Simulation summary

## cubic Pt₄Sc₃YSb₄ in P-43m
DFT (PBEsol) results
remark: doubtful
static dielectric constant: 20.6

## Ca6Se3S2 in C2/m
MS0 results
atomic volume: 27.3 Å3/atom

## Sc2PdSi2 in P4/mbm
PET-OMAD-S (machine-learned potential) results
remark: without LO-TO splitting
highest phonon wavenumber at q = 0 (without LO–TO splitting): 407 cm⁻¹

## rhombohedral AuCsF₆ in R-3m, +1% biaxial strain in the (0001) plane
PBE0-1/3+SOC results
remark: without LO-TO splitting
highest phonon wavenumber at q = 0 (without LO–TO splitting): 655 cm⁻¹
experimental value: unstrained AuCsF6 (R-3): highest zone-centre phonon 640 cm⁻¹ (powder, infrared absorption)

## orthorhombic TaMo₂TiSi₄ in Pmm2, -3% uniaxial strain along [010]
PET-OMAD-S (machine-learned potential) results
atomic volume: 14.6 Å3/atom

## hexagonal Hf₂MgB₆ in P6/mmm
DFT (r2SCAN) results
atomic volume: 9.8 Å3/atom

## tetragonal Rh₂WMg in P4/mmm, +4.5% biaxial strain in the (100) plane, other dimensions held
hybrid DFT (HSE06) results
remark: without LO-TO splitting
highest phonon wavenumber at q = 0 (without LO–TO splitting): 214 cm⁻¹

## tetragonal SnLa₄P in P4/mmm
DFT (PBEsol) results
basal-plane resistivity scaling figure of merit (ρ0λ): 20.07 10⁻¹⁶ Ω m²
ρλ figure of merit for c-axis transport: 22.68 10⁻¹⁶ Ω m²
Hill-averaged Poisson ratio: 0.409
longitudinal wave velocity of the polycrystalline aggregate: 3.324 km/s
isotropic aggregate VS: 1.301 km/s
elastic-constant Debye temperature TD: 139.0 K

## rhombohedral AlIn₃P₃As in R3m
optB86b-vdW results
computed lowest direct band-gap energy E_dir: 0.500 eV

## tetragonal Cu₂Ta in I4/mmm
DFT (PBEsol) results
computed band gap: 0.00 eV

## hexagonal PtTi₆Te₂ in P-62m
hybrid DFT (HSE06) results
remark: doubtful: it includes the strain energy of another functional's geometry
ΔEf: -0.65 eV per atom

## rhombohedral GaAgNiLa in R3m
hybrid DFT (HSE06) results
atomic volume: 20.6 Å3/atom

## monoclinic BiYRb₂Te₄ in P2/m
DFT (PBEsol) results
computed band gap: 1.52 eV

## tetragonal KNaSe in P4/nmm
DFT (PBEsol) results
computed band gap: 1.43 eV

## tetragonal WTaSi₂As₂ in P4mm
HISS results
computed band gap: 0.00 eV

## CdSn4Te5 in I4
SevenNet-l3i5 (machine-learned potential) results
ΔEf: -0.30 eV per atom

## ThCr2Si2-type Co₂SrSi₂
SevenNet-l3i5 (machine-learned potential) results
atomic volume: 16.7 Å3/atom

## monoclinic Al₄In₂Se₅S in Cm
rVV10 results
compression modulus: 27 GPa

## tetragonal Li₂Cs₂SSe in P4mm
MGGAC results
remark: doubtful
electron effective mass m*: 0.63 m_e

## PdAg in Fd-3m
EAM (force field) results
atomic volume: 15.7 Å3/atom

## scheelite WSrO₄
HLE17 results
computed lowest direct band-gap energy E_dir: 4.489 eV

## tetragonal MgBaAsF in P4/nmm
PET-OMAD-S+D3(BJ) (machine-learned potential) results
atomic volume: 21.7 Å3/atom

## monoclinic MgGe₄O₉ in C2
DFT (r2SCAN) results
mass density: 4.734 g/cc
average distance from each atom to its closest neighbor: 1.787 Å
unit-cell edge length a: 7.063 Å
length of lattice vector b: 10.54 Å
c-axis lattice parameter: 4.821 Å
angle β between the conventional lattice vectors a and c: 116.3 °

## orthorhombic AlIn₄P₃Sb₂ in Imm2
DFT (PBEsol) results
atomic volume: 27.7 Å3/atom

## tetragonal AlGaPt₂Sr in I-4m2
DFT (PBEsol) results
computed band gap: 0.00 eV

## BaSrZn2SiGa in P3m1, on the lattice of BaSrZn2SiSn
DFT (r2SCAN) results
remark: doubtful
polarization-averaged intraband plasma energy: 3.186 eV
unscreened plasma energy in the basal plane: 3.766 eV
bare c-axis plasma frequency ωp,c: 1.443 eV
ρλ figure of merit for c-axis transport: 58.56 10⁻¹⁶ Ω m²

## KOsF6 in R-3
DFT (r2SCAN) results
maximum site-projected spin moment: 1.674 μB

## RbScCdF6 in P312
DFT (r2SCAN) results
wavenumber of the lowest-lying optical phonon at the Brillouin zone centre (negative if imaginary): 65.08 cm⁻¹

## cubic Rh₂MnSi in Fm-3m
hybrid DFT (HSE06) results
atomic volume: 13.2 Å3/atom

## rhombohedral ZnRh₂Ba₂ in R-3m, -2.4% biaxial strain in the (0001) plane
DFT (r2SCAN) results
N(E) within ~0.2 eV of EF: 0.946 states/eV per atom
mean in-plane normal stress in the tension-positive convention: -2.036 GPa

## YMgPt2Sb2 in P-4m2
PET-OMAD-S (machine-learned potential) results
atomic volume: 22.0 Å3/atom

## orthorhombic CrSBr in Pmmn
LDA+U results
computed band gap: 0.00 eV
experimental value: optical gap 1.37 eV (20 K, exciton resonance from polarised reflectance)